Computed values

Formula, Symmetry, System, Method, Remark, Result, expt.
TaB, Cmcm, -, PET-MAD-S 1.6 (machine-learned potential), -, mean atomic volume 11 Å³/atom, volume = 11.21 Å³/atom (diffraction)
(010) TiPtSi surface, Pnma, 3.8 Å thick film, HSEsol, -, CBM depth below vacuum 4.4 eV, -
NbW2MoS8, Pmm2, "neutral antisite Nb on the S sublattice (next to 2 Mo and 1 W), 24 atoms/cell", r2SCAN+D3(BJ), -, mean outward relaxation of the nearest neighbours around the defect -0.155 Å; largest host-atom relaxation distance 0.239 Å, -
(11-20) TaPbSe2 surface, P-6m2, 5.2 Å thick film, DFT (PBEsol), doubtful, density of states within about 0.2 eV of the Fermi energy 0.648 states/eV per atom, -
ordered Si0.5Ge0.5, Amm2, "Co on the Si site (next to 4 Ge), -1.2% equibiaxial strain in (100) ∥ cubic {110}, replacing 1 in every 16", DFT-LDA, doubtful: it includes the strain energy of another functional's geometry, energy of substitution 1.8 eV, -
GeSi2N4, I-42d, -, GLLB-SC, -, calculated largest energy gap near the Fermi level 5.213 eV; calculated E_gap (HOMO-LUMO) 5.213 eV, -
AlIn2Se2S, -, sheet, r2SCAN meta-GGA, -, enthalpy of mixing from the two-dimensional end members In3Se2S and Al3Se2S of the same structure type -5.202 meV atom⁻¹, -
Ga2NAs, R3m, -, PET-MAD-S 1.6 (machine-learned potential), -, mean atomic volume 17 Å³/atom, -
(110) B2 NiMn surface, Pm-3m, 8.1 Å thick film, revPBE, -, work function φ 4.3 eV, -
(010) Ga2AlAs3 surface, Imm2, 18.3 Å thick film, optB88-vdW, -, valence band maximum below the vacuum level 5.2 eV, -
Bi2Sb2S3Te3, -, "Pb on the Sb site (site 1 of 2) in a sheet, sublattice concentration 1/4", r2SCAN meta-GGA, "doubtful: the moment doesn't fit the electron count, so bands are partly filled on this k-mesh", net spin magnetization integrated over the cell 0.517 μB; largest atomic spin magnetic moment 0.072 μB, -
(110) NiSiAs surface, F-43m, 7.9 Å thick film, revPBE, doubtful: it includes the strain energy of another functional's geometry, surface energy γ 0.5 J m⁻², -
TaNbAsP, Imm2, "(010) surface, 6.8 Å film", DFT (PBEsol), -, work function φ 4.7 eV, -
Al2NP, R3m, "Mg on the Al site (4-fold site), sublattice concentration 1/14", DFT (PBE), -, a 3.444 Å; cell parameter along the c axis 17.81 Å; average nearest-neighbor distance at the doped site 2.019 Å; ΔV_atom/V_atom -0.192 %, -
orthorhombic tridymite (SiO2), C222_1, "(110) slab, 13.1 Å thick film", PBEsol+D3(BJ), -, calculated band gap E_g 1.7 eV, bulk SiO2 (phase not stated): band gap = 9.0 eV (300 K)
TiVO4, Pc, "(010) surface, 9.1 Å film", DFT (PBE), -, CBM depth below vacuum 5.3 eV, -
MgSb2O6, P42/mnm, "(100) surface, 9.5 Å film", DFT (PBE), -, surface energy γ 1.1 J m⁻², -
Sc2GaAl3N6, Cm, -, PET-MAD-S 1.6 (machine-learned potential), -, Hill-averaged shear modulus G_H 80.56 GPa; VRH-averaged elastic modulus E 209.8 GPa; max. Γ phonon freq. (computed cell) 726.3 1/cm; enthalpy of mixing ΔH_mix from the R3m end members GaAlN2 and ScAlN2 12.34 meV atom⁻¹; Poisson's ratio from the Hill-averaged bulk and shear moduli 0.302; polycrystalline longitudinal elastic wave velocity v_l 8.680 km s⁻¹, -
In6PAs5, Cm, "neutral In vacancy (site 3 of 6), 36-atom cell, from the pure elements", r2SCAN meta-GGA, -, formation energy 3.9 eV, -
TiTaAlC, P6_3mc, -, r2SCAN meta-GGA, -, heat of formation -0.8 eV per atom, -
Hf2GeSiO8, I-4m2, "N on the O site (next to 1 Si), doped with 3.12% nitrogen", DFT (PBEsol), -, net spin magnetization integrated over the cell 1 μB; largest atomic spin magnetic moment 0.492 μB, -
MgCN2, R-3m, "neutral Mg vacancy, 32-atom supercell, referenced to the pure elements", r2SCAN meta-GGA, -, formation energy 7.3 eV, -
Al8P3As5, Pm, "neutral Al-on-As antisite (site 3 of 5), 32-atom cell", r2SCAN meta-GGA, -, mean outward relaxation of the nearest neighbours around the defect 0.103 Å; largest host-atom relaxation distance 0.129 Å, -
HfNi5, F-43m, "neutral Ni vacancy (16-fold site), 24-atom cell, Ni-rich", PET-OMat-S (machine-learned potential), -, formation energy 1.7 eV, -
(11-20) rhombohedral GeSe surface, R3m, 21.5 Å thick film, DFT-LDA, -, CBM depth below vacuum 4.5 eV, GeSe (Pnma): electron affinity = 4.27 eV (ionisation energy less the band gap)
Ti2CN, P4/mmm, -, AM05, -, mean atomic volume 10 Å³/atom, -
KRbHfCl6, F-43m, -, DFT (PBEsol), -, mean atomic volume 27 Å³/atom, -
Mo3SeS5, Cm, -, MACE-MPA-0+D3(BJ) (machine-learned potential), -, Hill-averaged shear modulus G_H 46.04 GPa; VRH-averaged elastic modulus E 114.8 GPa, -
ordered Ta3Sn0.5Ge0.5, Pm-3, "Si on the Ge site, sublattice concentration 1/4", DFT (PBEsol), -, energy of substitution -0.4 eV, -
Sn3Ge5S4Se4, Pm, "sheet, 1 layer", r2SCAN+rVV10, -, mean distance to the closest neighbouring atom 2.497 Å; out-of-plane distance between the outermost atoms 8.280 Å; a 3.823 Å; lattice parameter b 9.036 Å, -
(100) Ge2Si surface, Pmn2_1, 6.0-Å-thick slab passivated with hydrogen, PW91, -, valence band maximum below the vacuum level 4.7 eV, -
Li2SrGeS4, I-42m, "Cl on the S site, 6.25% Cl doping, +0.8% biaxial strain in the (001) plane", DFT-LDA, -, net spin magnetization integrated over the cell 0.926 μB; largest atomic spin magnetic moment 0.159 μB, -